crystal  space group  system  method  remark  mean atomic volume [Å³/atom]  measured
Be3MgO4  I-42m  -  PBEsol+U  -  8  -
WRe3O12  Pmm2  uniaxially strained by -0.8% along [100]  rVV10  -  13  -
MgGdFe4  F-43m  -  GGA-PBEsol  not the ground state  14  -
ordered W0.75Mo0.25Te0.25Se1.75  Pm  (001)-plane biaxial strain: +3%  PBE+D3(BJ)  -  21  -
In2NSb  P-4m2  -  r²SCAN  -  24  -
beta-tin nitride  -  -  GGA-PBEsol  -  17  -
ordered Ta0.5Nb0.5Ru  P4/mmm  (001)-plane biaxial strain: +1.5%  GGA-PBEsol  -  16  -
ordered In0.125Ga0.625Al0.25P  Cm  -  GFN1-xTB (tight binding)  -  23  -
Na2PbCuBr6  Fm-3m  -  r²SCAN  -  32  -
PbMg4SeTe4  R3m  -  r²SCAN  -  34  -
Zn2PbSn  Pm  (001)-plane biaxial strain: +2%  GGA-PBE  -  23  -
LiPdGa2  Fm-3m  (001)-plane biaxial strain: +1.6%  AM05  -  14  unstrained LiPdGa2 (Fm-3m): volume 13.87 Å³/atom (diffraction)